DFT results

Formula  Symmetry  System  lab value  Method  Formation energy from the elements [eV/atom]
CoMn2  I4/mmm  -  -  r2SCAN  -0.23
Co2PaY2  C2/c  -  -  PBEsol  -0.34
AuO3Sr2  Cmcm  -  -  r²SCAN+rVV10  -2.19
NbO7Y3  C222_1  -  -  HSE06  -3.49
Ba2BiMgO6  Fm-3m  -  -  r2SCAN  -2.18
GaSbTeZn  R3m  -  -  r²SCAN+rVV10  -0.34
K2LiS2SbSe2  Fmm2  -  -  r²SCAN+rVV10  -1.01
perovskite-type BInSc3  -  spin polarisation off  -  r2SCAN  -0.49
aluminum vanadate  C2/m  -  -  r²SCANh  -2.86
As5Ge2Si5  P2/m  -  -  r²SCAN0  -0.09
Cu2Te4TiZn  P-42m  -  -  HSE06  -0.57
Ti2AlC MAX phase  P63/mmc  -  -  r2SCAN  -0.79
Zr2C  P42/mnm  -  -  r2SCAN  -0.67
AcGe3  R-3m  -  -  r2SCAN  -0.41
pre-perovskite lead titanate  -  -  PbTiO3 (distorted CaTiO3 type, P4mm): formation enthalpy -286.5 kcal/mol (298 K)  HSE06  -2.38
Ca3SnTe4  P4/mmm  -  -  r²SCAN+rVV10  -1.50
Cs2HfNi3Te6  R-3m  -  -  r2SCAN  -0.56
GaI  Cmcm  -  -  r²SCAN+rVV10  -0.39
BaNdMgTaO6  P21  -  -  r2SCAN  -3.35
Ag2Ni3O9Te2  P1  -  -  r²SCAN+U  -0.99
LuMg2N2  P-3m1  -  -  r²SCAN+rVV10  -1.21
Sc3Ru4In  Im-3m  -  -  r2SCAN  -0.47
Cs5Tl3Ni8Cr12O48  R3  -  -  r²SCAN+U  -1.69
Ag2KSb2Sr  P-3m1  -  -  r2SCAN  -0.60
Al5C3N  P6_3/mmc  -  -  HSE06  -0.43
η-manganese(II) nitride  -  -  formation enthalpy -194 kJ/mol (give or take 0.016, for the composition Mn₃N₁.₉₅, by oxide melt solution calorimetry)  r2SCAN  -0.58
Pt3SnO8  P2/m  -  -  r2SCAN  -0.89
BeSeO4  I-4  -  BeSeO4 (phase not stated): formation enthalpy -890.36 kJ/mol (298.15 K)  r²SCAN+rVV10  -1.47
As3Ga2In  I-4m2  -  -  r²SCAN+rVV10  -0.39
scandium monoselenide  P6_3/mmc  -  -  r2SCAN  -1.81
AlCu6Zn2  P-3m1  -  -  r2SCAN  -0.13
CuPdTe  Pnma  -  -  r2SCAN  -0.15